First-principles data

Task: estimate the r2SCAN meta-GGA result for Cu6GaGe [Pmm2].
Answer: net magnetization 0.00 μB per atom

Q: What does HSE06 hybrid DFT give for rhombohedral InBO2 [R3]?
A: The computed band-gap energy is 0.61 eV.

Task: estimate the r2SCAN meta-GGA result for rhombohedral Li4BeN2 [R-3m].
Answer: high-frequency dielectric constant ε_∞ (r2SCAN) 4.27

Q: What does r2SCAN+rVV10 give for trigonal LiSr2Mg2N3 [P3m1]?
A: The net magnetization is 0.00 μB per atom.

Q: What does r2SCANh give for hexagonal KTi2(BO3)3 [P63/m]?
A: The computed minimum direct band gap is 4.55 eV, the crystal density is 2.87 g/cm^3 and the signed distance to the hull of all other phases (positive above) is 87 meV atom⁻¹.

Task: estimate the r2SCAN+U result for orthorhombic Li2CrMoO4 [Imma].
Answer: V/N 9.5 Å^3/atom

Task: estimate the HSE06 hybrid DFT result for cubic Cs2SrCaCl6 [Fm-3m].
Answer: computed band-gap energy 6.61 eV

Q: What does HSE06 hybrid DFT give for triclinic Lu2Hf5O13 [P1]?
A: The computed minimum direct band gap is 6.24 eV, the crystal density is 10.27 g/cm^3 and the signed distance to the hull of all other phases (positive above) is 23 meV atom⁻¹.

Q: What does r2SCAN+rVV10 give for rhombohedral Na2Pb2S3 [R-3m]?
A: The V/N is 25.8 Å^3/atom.

Q: What does r2SCAN meta-GGA give for tetragonal Li2PdO2 [I4/mmm]?
A: The crystal density is 5.21 g/cm^3, the signed distance to the hull of all other phases (positive above) is 167 meV atom⁻¹, the atomization energy per atom is 3.92 eV per atom and the total density of states (TDOS) at E_F is 0.40 per eV per atom.
When Li2PdO2 (phase not stated) is measured, the density is 4.87 g/cm³ (orthorhombic).

Task: estimate the r2SCAN meta-GGA result for tetragonal SrCdBi2 [I4/mmm].
Answer: net magnetization 0.00 μB per atom

Q: What does RPBE give for TlSe-type InGaTe2 [I4/mcm] (compare: elements)?
A: The DFT-RPBE band gap energy E_g is 0.14 eV.

Q: What does r2SCAN meta-GGA give for spinel ZnFeCrO4 [Imma]?
A: The crystal density is 5.38 g/cm^3, the signed distance to the hull of all other phases (positive above) is 14 meV atom⁻¹ and the atomization energy per atom is 4.96 eV per atom.

Task: estimate the r2SCAN+U+rVV10 result for Tl3Fe2Cl9 [P-3m1].
Answer: crystal density 5.04 g/cm^3 and signed distance to the hull of all other phases (positive above) -9 meV atom⁻¹

Q: What does r2SCAN+rVV10 give for orthorhombic Cs4AuCl5 [Amm2]?
A: The net magnetization is 0.00 μB per atom.

Task: estimate the r2SCAN meta-GGA result for alpha-MnAs [P63/mmc].
Answer: V/N 17.4 Å^3/atom
In experiments on MnAs (Pnma), the volume is 16.73 Å³/atom (diffraction).

Task: estimate the r2SCAN meta-GGA result for orthorhombic Li2CuF4 [Cmce].
Answer: crystal density 3.41 g/cm^3, signed distance to the hull of all other phases (positive above) 42 meV atom⁻¹ and atomization energy per atom 4.06 eV per atom

Q: What does DFT (PBE) give for orthorhombic Sb2O3 [Cmcm]?
A: The computed minimum direct band gap is 3.47 eV.
In the lab, Sb2O3 (orthorhombic, Pccn) shows an optical gap of 3.3 eV.

Task: estimate the HSE06 hybrid DFT result for orthorhombic NaReO4 [Pnma].
Answer: net magnetization 0.00 μB per atom

Task: estimate the r2SCAN+U result for rhombohedral YMo3O6 [R3].
Answer: V/N 12.7 Å^3/atom

Q: What does r2SCAN meta-GGA give for MnFeBeSi [I-4m2]?
A: The modulus of rigidity (G) is 99 GPa and the Young's modulus is 251 GPa.

Task: estimate the DD-r2SCANH with spin-orbit coupling result for monoclinic RbBaBO3 [C2/m].
Answer: bandgap difference (lowest direct − fundamental, DD-r2SCANH) 0.05 eV

Q: What does r2SCAN meta-GGA give for hexagonal MgMn2S3 [P63/mcm]?
A: The maximum altermagnetic spin splitting is 0.79 eV, the average altermagnetic (AM) splitting of opposite-spin bands is 0.141 eV and the energy of the lowest non-altermagnetic order relative to the lowest altermagnetic order is 12.2 meV per magnetic atom.

Task: estimate the r2SCAN meta-GGA result for tetragonal MgCd2ZnS4 [I-4].
Answer: computed band-gap energy 2.33 eV

Q: What does r2SCAN+rVV10 give for tetragonal NaCrTe [P4/nmm]?
A: The max. atomic moment is 3.91 μ_B, the J_s is 0.00 T and the ferromagnetic stabilization energy relative to the lowest competing magnetic order is -417 meV per magnetic atom.

Q: What does r2SCAN meta-GGA give for Cs3PaO4 [P4/mmm]?
A: The computed band-gap energy is 0.45 eV.

Q: What does DFT (PBE) give for monoclinic Na4AuTlSn3 [Cc]?
A: The net magnetization is 0.00 μB per atom.

Q: What does r2SCAN meta-GGA give for hexagonal Hf2Mn3Fe [P63/mmc]?
A: The V/N is 15.3 Å^3/atom.

Q: What does r2SCAN meta-GGA give for tetragonal UCuAsN [P4/nmm]?
A: The heat of formation is -1.07 eV per atom.

Q: What does diffusion Monte Carlo on cohesion (with LDA's fixed nodes) give for monoclinic BaBe2(BO3)2 [C2/m]?
A: The cohesive energy E_coh from diffusion quantum Monte Carlo is 6.43 eV per atom.

Q: What does r2SCAN meta-GGA give for hexagonal Li2W2CN2 [P63/mmc]?
A: The heat of formation is -0.63 eV per atom.

Task: estimate the r2SCAN meta-GGA result for monoclinic LiRuF4 [P21/c].
Answer: heat of formation -2.31 eV per atom